Computed values

crystal, symmetry, case, method, cell volume per atom [Å^3/atom], experiment
MgLu₂, "P6₃/mmc, no. 194", -, SevenNet-0 (machine-learned potential), 27, -
wurtzite gallium nitride, "P6₃mc, no. 186", "biaxial ε∥ = +3%, (112̄0) plane", GFN1-xTB (tight binding), 14, unstrained GaN (P63mc): volume = 11.52 Å³/atom (diffraction)
FrLuSe2, R-3m, -, PET-MAD-S 1.6+D3(BJ) (machine-learned potential), 32, -
gallium tantalate, "Cmmm, no. 65", +3% strain applied along the [100] axis, r²SCAN, 11, -
Sc5GaN6, P2/m, -, LDA, 11, -
LaYO3, Imma, -, PBEsol, 15, -
GaCs₂AgF₆, "P3̄m1, no. 164", -, PBEsol, 20, -
Hg₂Mg₂S₃Se, "R3m, no. 160", "biaxial ε∥ = -3%, (112̄0) plane", HSE06, 24, -
CdZr₅, "Cmmm, no. 65", -, PBEsol, 22, -
CrAs2, P-6m2, -, WC, 17, -
Sn₄NiPd, "P4/mmm, no. 123", external pressure of 6 GPa, vdW-DF3-opt1, 20, -
ZnHf₂N, "R3̄m, no. 166", -, LDA, 15, -
Ta₂LiRbO₆, "Pmm2, no. 25", -, PBEsol, 13, -
zincblende indium antimonide, -, "biaxial ε∥ = +4.5%, (111) plane", PET-OMat-S (machine-learned potential), 39, unstrained InSb (F-43m): volume = 33.98 Å³/atom (diffraction)
AuTa₄C₂As, "P6̄m2, no. 187", -, r2SCAN-L, 15, -
PdZr₂Sb₃, "P4̄m2, no. 115", -, PBEsol, 22, -
CaCd3O4, Pm-3m, -, MACE-MPA-0 (machine-learned potential), 14, -
ordered In₀.₅Ga₀.₅Sb, "R3m, no. 160", -, r2SCAN+D3(BJ)-ATM, 32, -
AgCNS, R3m, +1% uniaxial strain along [1-100], MACE-MPA-0 (machine-learned potential), 23, "unstrained AgCNS (C2/c): volume = 18.00 Å³/atom (293 K, diffraction)"
L12 InPt₃, -, -, r2SCAN+SOC, 16, volume = 15.86 Å³/atom (diffraction)
TiNiSi4, R-3m, -, PET-OMAD-S (machine-learned potential), 14, -
Fe₃Co₂, "C2/m, no. 12", "biaxial ε∥ = +1.2%, (001) plane", MEAM (force field), 12, -
Cd₂Cs₂SSe₂, "C2/m, no. 12", -, PBEsol, 33, -
NaAg₂AsSe₄, "I4̄, no. 82", -, HSEsol, 27, -